Compound & Space group & Case & Method & Remark & Volume [Å^3/atom] & measured \\
\hline
Sc$_{4}$Au$_{3}$ & R$\bar{3}$m, rhombohedral & - & PBEsol & - & 20.7 & - \\
Bi$_{3}$S$_{3}$Se$_{2}$ & I4/mmm, tetragonal & - & r²SCAN+D3(BJ) & doubtful: this method may have relaxed the cell to another structure than the given one & 26.0 & - \\
HfTi$_{2}$Te$_{3}$H$_{6}$ & Cm, monoclinic & - & PBEsol & - & 12.2 & - \\
SnZnTe$_{2}$ & P3m1, trigonal & - & rVV10 & - & 34.5 & - \\
RbPBr6 & C2/m & - & PBEsol & - & 33.5 & - \\
TaNiPtZn & F222, orthorhombic & - & SevenNet-l3i5 (machine-learned potential) & doubtful: it relaxed to a cell whose proportions differ from the given one's by over 8% & 14.5 & - \\
SrLa$_{2}$Hg$_{3}$ & P4/mmm, tetragonal & - & PBEsol & - & 29.0 & - \\
scheelite zirconium orthogermanate & - & +1.5% biaxial strain in the (001) plane & PET-MAD-S 1.6 (machine-learned potential) & - & 10.6 & unstrained ZrGeO4 (I41/a): volume = 10.41 Å³/atom (diffraction) \\